Computed values

1. In2GaAl3Sb6 in P-4m2: AK13 orientationally averaged effective hole mass (harmonic average) 0.181 m_0
2. monoclinic Be2Cd2ZnHgS6 in Cm, #8: DD-r2SCANH calculated electronic band gap 2.83 eV
3. tetragonal LaRhPb3 in I4mm, #107: PBEsol elastic constant C33 95.59 GPa, elastic constant C44 1.06 GPa, Poisson's ratio (Voigt–Reuss–Hill average) 0.434
4. monoclinic K2NiF2Br2 in C2/m, #12: r2SCAN+rVV10 (remark: doubtful) average electron effective mass 2.60 m_0
5. In6AlAs7 in R3m: PBEsol elastic constant C44 24.39 GPa, Poisson's ratio (Voigt–Reuss–Hill average) 0.292, hardness (Vickers, empirical estimate) 4.176 GPa, polycrystalline longitudinal sound velocity 4.190 km/s, polycrystalline transverse sound velocity 2.269 km/s, Debye characteristic temperature from elastic data 250.1 K
6. ZrTiPdIn in P4mm: WC (remark: doubtful) mean magnitude of the group velocity on the Fermi surface 2.788 10⁵ m/s
7. cubic Sr2ZrPdO6 in Fm-3m, #225: HSE06 V/N 12.9 Å³ per atom
8. SrCaZn in P4/nmm: PET-OMat-S (machine-learned potential) lowest zone-center optical phonon frequency (negative if imaginary) 57.03 cm-1
9. monoclinic Sc6Se3Te2O in C2/m, #12: LDA density of states within about 0.4 eV of the Fermi energy 0.584 states/eV per atom
10. hexagonal GaAl2N3 in P63mc, #186, at 16 GPa: M06-SX calculated minimum direct band gap 5.604 eV; vs experimental value: GaAl2N3 (alloy, P63mc): band gap = 4.87 eV (film, optical transmittance and reflectance)
11. monoclinic SrCaMg4P2As2 in Cm, #8: rev-vdW-DF2 V/N 23.2 Å³ per atom
12. Na2LiFe3O6 in C2/m: LDA+U magnetic moment per atom 1.25 μB/atom